First-principles data

According to r²SCAN, La4SnSb2 [I-42d] has a V/N of 33.4 Å3/atom.

At the r²SCAN level, Sc2Ge2O7 [P21/c] shows a V/N of 12.3 Å3/atom.

At the r²SCAN level, HfGeO4 [I41/a] shows a V/N of 10.3 Å3/atom. In the lab, it shows a volume of 10.34 Å³/atom (diffraction).

At the r²SCAN level, Y2TiSnO7 [Imma] shows a V/N of 12.2 Å3/atom.

According to r²SCAN, rocksalt VC has a V/N of 8.9 Å3/atom. In the lab, VC (Fm-3m) shows a volume of 9.14 Å³/atom (diffraction).

At the r²SCAN level, SrHfO3 [Pnma] shows a V/N of 13.7 Å3/atom.

According to r²SCAN, GeNbTe6 [C2/m] has a V/N of 31.0 Å3/atom.

According to r²SCAN, CsCl-type TiCo (NSP calculation) has a V/N of 12.8 Å3/atom.